Simulation summary

Calculations on Sn₃CGe₂ [#156] with LDA yield a mean atomic volume of 23.4 A^3/atom.

Calculations on ZrIn3N4 [Pm-3m] with MACE-MPA-0 (machine-learned potential) (remark: without LO-TO splitting) yield a maximum zone-center phonon frequency (no LO-TO splitting) of 387 cm^-1.

With BKS (force field), we obtain for stishovite (SiO₂) [#136] an energy relative to anatase of 39.58 meV per atom.

With MACE-MPA-0 (machine-learned potential), we obtain for In5P3As2 [I-4m2] a K_0 of 63 GPa.

Calculations on Ga5P2As2Sb [Cm] (-4.5% biaxial strain in the (001) plane, other dimensions held) with HSE06@PBE yield a computed bandgap of 1.09 eV.

With LDA, we obtain for ordered In₀.₇₅Al₀.₂₅N [#8] a computed min. direct gap of 0.469 eV.

Calculations on CsCl-type TaMo (+3.6% shear strain between [001] and [110]) with PET-OMat-S (machine-learned potential) yield a minimum optical phonon frequency ω_min at the Γ point (imaginary modes negative) of 217.4 cm^-1.

In the lab, PbSnO3 (Fd-3m) shows a band gap of 2.8 eV (powder, UV-vis diffuse reflectance). With GW (G0W0 from PBE), we obtain for cubic perovskite PbSnO₃ [#221] a computed bandgap of 2.20 eV.